{"compound": "LiC (lithium carbide)", "space_group": "Immm", "method": "MACE-MPA-0 (machine-learned potential)", "volume [Å³ per atom]": 11.7, "expt.": "volume 11.99 Å³/atom (diffraction)"}
{"compound": "CoRu3Sn8", "space_group": "P422", "method": "HSEsol", "volume [Å³ per atom]": 18.5}
{"compound": "HfSn2PtS8", "space_group": "C2/m", "system": "-1.5% biaxial strain in the (100) plane", "method": "BEEF-vdW", "volume [Å³ per atom]": 23.1}
{"compound": "AgCu2SbTe4", "space_group": "I-42m", "system": "under an applied pressure of 2 GPa", "method": "DFT-PBEsol", "volume [Å³ per atom]": 27.7}
{"compound": "NbGe", "space_group": "P213", "method": "r²SCAN-L", "volume [Å³ per atom]": 17.1}
{"compound": "Li3Rh6Si2Ge", "space_group": "Immm", "method": "PET-MAD-S 1.6 (machine-learned potential)", "volume [Å³ per atom]": 12.1}
{"compound": "K3GeSe3", "space_group": "C2/m", "system": "(010) in-plane biaxial strain of -3.6%", "method": "DFT (LDA)", "volume [Å³ per atom]": 27.7}
{"compound": "intermetallic BaY3", "space_group": "P4/mmm", "method": "BEEF-vdW", "volume [Å³ per atom]": 37.3}
{"compound": "Cd2Zn3S2Se3", "space_group": "R3m", "system": "+2% biaxial strain in the (11-20) plane", "method": "PET-OMAD-S (machine-learned potential)", "volume [Å³ per atom]": 23.8}
{"compound": "Ga3Sb2 (gallium antimonide)", "space_group": "P-3m1", "method": "DFT-PBEsol", "volume [Å³ per atom]": 24.4}
{"compound": "Ga3AlP2As2", "space_group": "P3m1", "method": "GFN1-xTB (tight binding)", "volume [Å³ per atom]": 22.7}
{"compound": "SrYCd4", "space_group": "I-4m2", "method": "DFT-PBEsol", "volume [Å³ per atom]": 27.3}